Calculated properties

r2SCAN+rVV10 run on InNi4Sc (space group Cmmm) (remark: doubtful: it includes the strain energy of another functional's geometry) finished: enthalpy of formation = -0.25 eV/atom
WC run on Al4CdP4Se (space group R3m) (remark: doubtful: it includes the strain energy of another functional's geometry) finished: enthalpy of formation = -0.57 eV/atom
hybrid DFT (HSE06) run on C2SeSnZr4 (space group P-6m2) finished: DOS within ~0.2 eV of E_F = 0.310 states/eV per atom
DFT (r2SCAN) run on GePtZr (space group P63mc) finished: enthalpy of formation = -1.04 eV/atom
DFT (LDA) run on Al2GaPSb2 (space group P3m1), fixed GaAl2PAs2 cell finished: DOS within ~0.2 eV of E_F = 0.063 states/eV per atom
r2SCAN+D3(BJ) run on MgTiTeO6 (space group P312) finished: static dielectric constant ε_0 = 15.8
B3PW91 run on Ag2CdCl6Ge (space group R3), fixed Ag2PbGeCl6 cell finished: calculated band-gap energy = 4.06 eV
DFT (PBEsol) run on B2 YZn (space group Pm-3m), under an applied pressure of 1 GPa finished: lattice parameter a = 3.502 Å, theoretical density = 5.964 g/cm3, mean distance to the closest neighbouring atom = 3.033 Å, minimum distance from Zn to its nearest neighbors = 3.033 Å, distance from zinc to the furthest atom in its first coordination sphere = 3.033 Å, volume change = -1.482 % [experiment: YZn (Pm-3m) at ambient pressure: a = 3.577 Å]
DFT (r2SCAN) run on BaCsSb (space group P4/nmm) finished: theoretical density = 4.066 g/cm3, mean distance to the closest neighbouring atom = 3.595 Å, lattice parameter a = 5.981 Å, unit cell dimension c = 8.951 Å, average distance from the Ba site to its 4 nearest neighbors = 3.490 Å
DFT (PBEsol) run on Ag2HgSe3SiTe (space group Cm) finished: Debye temperature Θ_D from the average sound velocity = 169.9 K
rMS-RPBEl run on AgCsH4N2 (space group Pm) finished: harmonic mean of the directional hole effective masses = 2.958 m0
optB88-vdW run on BaClBr (space group R-3m) (remark: without LO-TO splitting) finished: highest-frequency Γ mode without LO–TO splitting = 163 cm⁻¹
DFT (r2SCAN) run on BeZn4SSe4 (space group R3m) finished: lowest Γ-point phonon frequency excluding acoustic modes (imaginary reported as negative) = 42.42 cm⁻¹
DFT (r2SCAN) run on Hg3ZnS2Te2 (space group Pmm2) finished: distance from sulfur to the furthest atom in its first coordination sphere = 2.598 Å
DFT (PBEsol) run on Cu2SnTe3 (space group Imm2) (remark: without LO-TO splitting) finished: highest-frequency Γ mode without LO–TO splitting = 184 cm⁻¹
DFT (r2SCAN) run on BiNbO4 (space group Pbcn), fixed BiVO4 cell finished: mean distance to the closest neighbouring atom = 1.968 Å, average distance from the Nb site to its 4 nearest neighbors = 1.911 Å